Calculated properties

Crystal, Symmetry, Case, Theory, Cell volume per atom [Å³/atom], measured
Ge2SiC, "P-4m2, No. 115", at 12 gigapascals, SOGGA11, 14.9, -
CaCo2P2, "I4/mmm, No. 139", -, PET-OMat-S (machine-learned potential), 14.2, -
RhCu2Ga, P4/mmm, +3% uniaxial strain along [110], r2SCAN, 12.8, -
C15 ZrCr2, "Fd-3m, No. 227", -, PBEsol, 14.6, volume 15.65 Å³/atom (diffraction)
Au2SnSb, "R-3m, No. 166", biaxially strained by -1.5% in the (11-20) plane, HSE12s, 22.9, -
Be2Hg2STe3, "Pmm2, No. 25", biaxially strained by -1% in the (001) plane, HSE06, 25.7, -
CuCoP, "F-43m, No. 216", -, PBEsol, 12.0, -
SrLa2Ag, "P4mm, No. 99", -, SG4, 33.1, -